First-principles data

## ordered InSb0.25As0.75 (No. 215)
PBEsol results
volume: 29.8 Å³ per atom

## cadmoselite (CdSe)
PBE+D3(BJ) results
volume: 28.9 Å³ per atom
experiment: volume 28.05 Å³/atom (diffraction)

## rhombohedral BaTiO3, biaxial ε∥ = +1.5%, (0001) plane
PBEsol results
volume: 13.1 Å³ per atom
experiment: unstrained BaTiO3 (R3m): volume 12.83 Å³/atom (diffraction)

## LaNi2Si2 (I4/mmm)
PBEsol results
volume: 15.9 Å³ per atom

## CsCl-type YTl (No. 221)
PET-OMAD-S (machine-learned potential) results
volume: 26.0 Å³ per atom
experiment: volume 26.39 Å³/atom (diffraction)

## zircon-type LuVO4
PBEsol results
volume: 12.7 Å³ per atom
experiment: volume 12.80 Å³/atom (298 K, diffraction)

## rock-salt TiN (Fm-3m), +1% uniaxial strain along [111]
r2SCAN results
volume: 9.5 Å³ per atom
experiment: unstrained TiN (Fm-3m): volume 9.51 Å³/atom (diffraction)

## Nb3In (No. 225)
r2SCAN results
volume: 19.0 Å³ per atom
experiment: Nb3In (Pm-3n): volume 18.64 Å³/atom (diffraction)

## V2TaNbC4 (P4/mmm)
MACE-MPA-0 (machine-learned potential) results
volume: 10.2 Å³ per atom

## NbTiMo2 (No. 225)
PET-OMAD-S (machine-learned potential) results
volume: 15.8 Å³ per atom

## ordered Ta0.5Nb0.5Mo (No. 10)
optB86b-vdW results
volume: 16.6 Å³ per atom

## ScAuGa (P63mc)
PBEsol results
volume: 17.8 Å³ per atom

## beta-LiAg (No. 221), biaxial ε∥ = +2%, (110) plane
PET-OMat-S (machine-learned potential) results
volume: 16.5 Å³ per atom
experiment: unstrained LiAg (Pm-3m): volume 15.90 Å³/atom (diffraction)

## rocksalt InN (No. 225)
LDA results
volume: 12.4 Å³ per atom
experiment: InN (P63mc): volume 15.39 Å³/atom (diffraction)

## Pb3Se2Te (No. 164)
PET-OMAD-S (machine-learned potential) results
volume: 30.0 Å³ per atom

## Hf2CuAl (No. 123)
PET-OMat-S (machine-learned potential) results
volume: 17.7 Å³ per atom

## LaCo2B2 (I4/mmm), +3% uniaxial strain along [001]
CHGNet 0.3.0 (machine-learned potential) results
volume: 13.1 Å³ per atom

## cubic BaF2 (Fm-3m), -2.4% uniaxial strain along [001]
PET-OMat-S+D3(BJ) (machine-learned potential) results
volume: 20.1 Å³ per atom
experiment: unstrained BaF2 (Fm-3m): volume 19.86 Å³/atom (diffraction)

## rocksalt LiCl, biaxial ε∥ = +1.2%, (001) plane
PET-OMat-S (machine-learned potential) results
volume: 17.2 Å³ per atom
experiment: unstrained LiCl (Fm-3m): volume 17.00 Å³/atom (diffraction)

## otavite (CdCO3) (R-3c)
SevenNet-0+D3(BJ) (machine-learned potential) results
volume: 11.7 Å³ per atom
experiment: volume 11.39 Å³/atom (diffraction)

## defect chalcopyrite ZnGa2Se4 (I-4)
PBE results
volume: 25.1 Å³ per atom

## greenockite (CdS)
LDA results
volume: 24.1 Å³ per atom
experiment: volume 25.12 Å³/atom (diffraction)

## ordered Cd0.5Mg0.5S (No. 156)
r2SCAN results
volume: 24.0 Å³ per atom

## CuI (No. 63)
PBE results
volume: 26.6 Å³ per atom
experiment: CuI (F-43m): volume 27.74 Å³/atom (diffraction)